Simulation summary

| Crystal | Space group | experimental value | Theory | Remark | Result |
|---|---|---|---|---|---|
| VMnPd2 | P4/mmm | - | r2SCAN meta-GGA | - | R(450 nm) 66 %; R(550 nm) 59 %; R(633 nm) 57 %; R(650 nm) 57 % |
| V2W2Cr | C2/m | - | r2SCAN meta-GGA | - | electronic density of states N(E_F) with SO coupling 0.57 per eV per atom; cohesion energy calculated with SO coupling 5.58 eV/atom |
| CsDyMgTe3 | Cmcm | - | HSE06 hybrid DFT | 4f levels left out | computed lowest direct bandgap 2.48 eV; computed band gap including spin-orbit coupling 2.11 eV; computed smallest direct gap including spin–orbit coupling (SOC) 2.22 eV |
| Y2Mg3Pd2 | C2/m | - | r2SCAN meta-GGA | - | average net Bader charge per Y atom 1.57 e; average net Bader charge per Mg atom 0.76 e; average net Bader charge per Pd atom -2.70 e |
| Yb2Zn17 | R-3m | - | r2SCAN meta-GGA | - | mean Bader atomic volume of ytterbium 16.6 Å^3; mean Bader atomic volume of zinc 15.4 Å^3 |
| BaPdZn2 | Cmcm | - | r2SCAN meta-GGA | - | plasma frequency ω_p 4.19 eV; RMS Fermi velocity 5.79 ×10⁵ m/s; interconnect figure of merit ρλ 17.7 ×10⁻¹⁶ Ω m²; lowest free-carrier plasma energy 2.84 eV; largest principal value of ω_p 4.98 eV; product of bulk resistivity and mean free path (ρ_0λ) along the optimal axis 12.5 ×10⁻¹⁶ Ω m² |
| Ba3Cu3Ga8 | Immm | - | r2SCAN meta-GGA | - | Im ε_inter at ħω = 3 eV 14; Im ε_inter at ħω = 5 eV 6.1 |
| Cs2SnI5Br | I4mm | Cs2SnI5Br (alloy, Fm-3m): optical gap 1.38 eV (film, UV-vis-NIR absorption edge) | HSE06 hybrid DFT | - | computed band-gap energy 0.9 eV |